Calculated properties

With PBE, we obtain for CSi9 in #8 a volume of 18 Å³ per atom.
With GFN1-xTB (tight binding), we obtain for GaAl2PAs2 in #156 (+0.75% isotropic strain within the (0001) plane) a volume of 22 Å³ per atom.
With PET-OMat-S (machine-learned potential), we obtain for ZrCr3B2 in #191 a B_0 of 232 GPa.
With PBE, we obtain for V2MoP12 in #15 a maximum site-projected spin moment of 0.930 Bohr magnetons.
As measured, Rb3CrF7 (P4/mbm) has a = 8.084, c = 5.902 Å (diffraction). With PBE+U, we obtain for Rb3CrF7 in #127 a cell length a of 8.300 Å and a c-axis length of 5.933 Å.
Calculations on Pb2TiRuO6 in #87 (+1.6% [001] uniaxial strain, lateral dimensions fixed) with HSE06 yield a computed E_gap of 0.0 eV.
Calculations on NaLiTa2O6 in R3 with PBEsol (remark: doubtful) yield an orientationally averaged effective hole mass (harmonic average) of 2.124 m₀.
As measured, PbTiO3 (P4mm) at ambient pressure has a volume of 12.67 Å³/atom (158 K, diffraction). Calculations on PbTiO3 in #221 (5 GPa) with LDA yield a volume of 11 Å³ per atom.
Calculations on Mg2CdPI2Cl in P4/mmm with PBE yield a B_0 of 42 GPa.
With PBE, we obtain for an isolated sheet of WTe2 a WF of 4.4 eV.
Experiment gives BN (P63/mmc) a band gap of 6.4 eV (hexagonal, approximate). With GW (G₀W₀@PBE), we obtain for h-BN in #194 a computed E_gap of 5.1 eV.
Calculations on AlGa2As3 in P3m1 with PBEsol yield a volume of 23 Å³ per atom.
With PBE+D3(BJ), we obtain for Hf2Pt3Se10 in P-3m1 a ρ of 8.805 g/cm³, an average nearest-neighbor distance of 2.579 Å, a cell length a of 3.738 Å, a c-axis length of 26.99 Å and an average distance from the Hf site to its 6 nearest neighbors of 2.674 Å.
Experimentally, InCl (P213) has a volume of 29.56 Å³/atom (diffraction). Calculations on InCl in #63 with PBEsol yield a volume of 28 Å³ per atom.
Calculations on ordered Ga0.2Al0.8As in #160 (+3.6% isotropic strain within the (0001) plane) with GFN1-xTB (tight binding) yield a strain energy E_s of 20.68 meV atom⁻¹ and a mean in-plane normal stress in the tension-positive convention of 3.911 GPa.
Calculations on ordered Ge0.5Si0.5O2 in #65 (ε_[001] = +1%, uniaxial) with PBE+D3(BJ) yield a strain energy E_s of 1.227 meV atom⁻¹ and a tension-positive uniaxial stress of 4.689 GPa.
Calculations on HfRu3 in #221 with r²SCAN yield an average nearest-neighbor distance of 2.773 Å, a cell length a of 3.922 Å and an average distance from the Ru site to its 12 nearest neighbors of 2.773 Å.
With PBE, we obtain for an isolated sheet of NiO (uniaxial strain ε_yy = +1.6%, y in-plane and ⊥ shortest lattice vector) a total magnetic moment per atom of 0.6 μ_B/atom.
Calculations on Hf3Zr3N4 in Cm (+1% uniaxial strain along [001]) with PBEsol yield a volume of 14 Å³ per atom.
With MACE-MPA-0 (machine-learned potential), we obtain for Mn2FeZnC in P4/mmm a lowest q = 0 optical phonon frequency ν_opt (minus sign if imaginary) of 137.2 cm⁻¹.
Calculations on Y2ScBN4 in #8 with LDA yield a computed E_gap of 1.6 eV.
With PET-MAD-S 1.6 (machine-learned potential), we obtain for In2Al4N5P in #156 (-0.5% isotropic strain within the (0001) plane) a strain energy E_s of 0.587 meV atom⁻¹ and a mean in-plane normal stress in the tension-positive convention of -1.411 GPa.
Experiment gives NiAl (Pm-3m) a volume of 11.96 Å³/atom (diffraction). Calculations on NiAl in R-3m with EAM (force field) (remark: doubtful: it relaxed to a cell whose proportions differ from the given one's by over 8%) yield a volume of 14 Å³ per atom.
With r²SCAN, we obtain for Li8Cu3Cr2O10 in #1 a maximum site-projected spin moment of 2.840 Bohr magnetons.